Formula  Symmetry  Case  Method  Remark  Result  experiment
Ba3SSe2  P-6m2  neutral Se interstitial, 36 atoms/cell  HSEsol  -  calculated largest eigenvalue gap in the neighborhood of the Fermi level 2.324 eV; calculated HOMO-LUMO gap 2.324 eV  -
InAlSb2  R3m  Cd substituting for In, 1 in 7  PBEsol  doubtful  ΔE_sub 0.43 eV  -
MnSb  P63/mmc  (11-20) surface, 4.0 Å film  PBEsol  -  vacuum work function 4.53 eV  -
SnC  P63mc  neutral vacant Sn site (site 1 of 2), 32 atoms/cell  r2SCAN  -  mean outward displacement of first-shell atoms from the defect site 0.212 Å; maximum host-atom displacement 0.224 Å  -
PdCo2(10-10) slab  P63/mmc  10.9 Å thick  PBE  -  vacuum work function 4.38 eV  -
Ta3CN2  Amm2  -  PBE  -  enthalpy of formation -0.91 eV atom⁻¹  -
PdAuAg6  P4/mmm  neutral Au-on-Pd antisite, 32-atom cell, from the pure elements  PBEsol  -  E_f 0.08 eV  -
PtSn4(110) slab  Ccce  8.5 Å thick  PBE  -  specific surface energy 0.53 J m-2  -
LaYO3(010) slab  C2/m  5.7 Å thick  PBE  doubtful: it includes the strain energy of another functional's geometry  specific surface energy 1.19 J m-2  -
ordered AgIn0.5Ga0.5Se2(100) slab  I-4  9.0 Å thick  r2SCAN  -  ionization energy 5.84 eV  -
hexagonal WO3  P6/mmm  -  SevenNet-l3i5 (machine-learned potential)  -  volume per atom 15.7 Å^3/atom  volume = 14.99 Å³/atom (diffraction)
TiTaRu2(110) slab  P4/mmm  6.6 Å thick  LDA  -  vacuum work function 4.58 eV  -
TiSiO4  Cmmm  (100) surface, 6.3 Å film  PBE  -  mean nearest-neighbour (NN) spacing 1.764 Å; z_max − z_min of the slab's atomic positions 5.940 Å; shortest nearest-neighbor distance 1.658 Å  -
ordered Ca2Si0.5Ge0.5  P4/mmm  -  SevenNet-0+D3(BJ) (machine-learned potential)  -  volume per atom 29.5 Å^3/atom  -
ordered GaP0.4As0.6  Imm2  -  GFN1-xTB (tight binding)  -  volume per atom 23.3 Å^3/atom  -
NbWO4(010) slab  Cmmm  10.5 Å thick  LDA  -  vacuum work function 4.90 eV  -
Si2CGe(11-20) slab  P3m1  7.0 Å thick  PBE  -  mean nearest-neighbour (NN) spacing 2.052 Å; z_max − z_min of the slab's atomic positions 7.051 Å; shortest nearest-neighbor distance 1.779 Å  -
TiSn3S7Se  Cm  2D sheet, 1-layer slab  LDA  -  ionization energy 6.64 eV  -
monoclinic AlGaO3  C2/m  -  PBE  -  shortest nearest-neighbor distance 1.813 Å  -
NaAlSi  P4/nmm  substitutional Ga impurity at the Al site, substituted fraction x = 1/8  PBEsol  -  ΔE_sub 0.20 eV  -
1T-PtSe2  P-3m1  sheet, 2 layers  PBE+D3(BJ)  -  cleavage energy 0.70 J m-2  -
ordered In0.5Ga0.5As0.5Sb0.5  R3m  +1.5% biaxial strain in the (0001) plane, indexed on the ordered cell  revTPSS  -  mean density of states in a window of roughly ±0.4 eV centred on EF 0.101 states/eV per atom  -
galena (PbS)  -  neutral vacant S site, 32-site supercell, μ_Pb at the Pb-rich limit  rSCAN  -  E_f 1.06 eV  -
Co6PdPtSi8  R3  -  r2SCAN  doubtful: it includes the strain energy of another functional's geometry  energy of mixing ΔE_mix (reference states: Co3PdSi4 and Co3PtSi4, both in space group R3) -0.537 meV atom⁻¹  -
ordered Na0.5Li0.5H2N  Fdd2  -  PBE  -  harmonic average of the effective mass of holes over crystal directions 1.207 m_e  -
MoC  -  (11-20) film, about 7 Å thick  PBEsol  -  a 2.805 Å; unit cell dimension b 5.003 Å; mean nearest-neighbour (NN) spacing 2.101 Å; thickness excluding van der Waals radii 5.601 Å  -
HfZrO4  Pmmn  -  PBE  -  calculated lowest direct bandgap 4.219 eV  -
tetragonal LaOCl  P4/nmm  (100) surface, 4.1 Å film  HSE06@PBE  -  calculated lowest direct bandgap 7.127 eV  -
CoNiGe2(010) slab  Pmc21  17.9 Å thick  PBE  -  mean density of states in a window of roughly ±0.2 eV centred on EF 0.392 states/eV per atom  -
ordered Sn0.5Ge0.25Si0.25  P-4m2  -  LAK  -  c13 34.78 GPa; c33 92.80 GPa; c44 48.67 GPa; Voigt-Reuss-Hill Poisson ratio ν_VRH 0.205; empirically estimated Vickers hardness 5.982 GPa  -
NbNiAl2  I-4m2  substitutional Sn impurity at the Al site (site 1 of 2), substituted fraction x = 1/18  PET-OMat-S (machine-learned potential)  -  ΔE_sub 0.94 eV  -
δ-AuSn(10-10) slab  P63/mmc  3.8 Å thick  PBEsol  -  calculated band gap Eg 0.00 eV  bulk AuSn (B8_1, P63/mmc): band gap = 0 eV (a metal, no gap)